compound & space group & system & experimental value & functional & remark & result \\
\hline
CsPrSe2 & R-3m & - & - & DFT-HSE06 & 4f levels left out & calculated minimum direct band gap 3.11 eV; calculated band gap with SOC 2.43 eV \\
Fe3CoGa & Cm & (010) surface & - & r2SCAN+rVV10 & - & E_vac − EF 4.83 eV \\
ordered Sn0.5Ge0.5O2 & P-42_1m & - & - & DFT-r2SCAN & - & hole self-trapping energy 0.341 eV; self-trapped hole (STH) level above Ev 1.37 eV \\
Co14Ni & P4_2/mnm & spin-paired calculation & - & DFT-r2SCAN & - & volume 10.2 Å³/atom \\
Fe7PtN2 & Fm-3m & - & - & DFT-r2SCAN & - & calculated E_gap 0.00 eV \\
Ca2LaIr & Pnma & (031) facet & - & r2SCAN+rVV10 & - & E_vac − EF 2.76 eV \\
GaTa3O9 & C2/c & - & - & HSE06 with spin-orbit coupling where it matters, at 300 K & - & HSE06 electron DOS mass 3.43 mₑ \\
SrAgAs & P6_3/mmc & - & volume 24.55 Å³/atom (diffraction) & DFT-r2SCAN & - & volume 24.9 Å³/atom \\
TbRe2SiC & Cmcm & (112) surface, slab: large & - & learned potential, on a structure that it relaxed and DFT didn't & - & MLIP adsorption energy of H (MLIP-relaxed structure, no DFT relaxation) -1.01 eV \\
HgNi7Al16O32 & Cm & - & - & r2SCAN+U & - & calculated band gap with SOC 3.10 eV \\
Zr2MnFe3 & P63/mmc & (11-22) surface & - & DFT-r2SCAN & - & specific surface energy 2.23 J/m² \\
AgZnGaTe3 & I-42d & neutral Ag vacancy (V_Ag), Ag-rich & - & r2SCAN+rVV10 & - & formation energy E_f 0.47 eV \\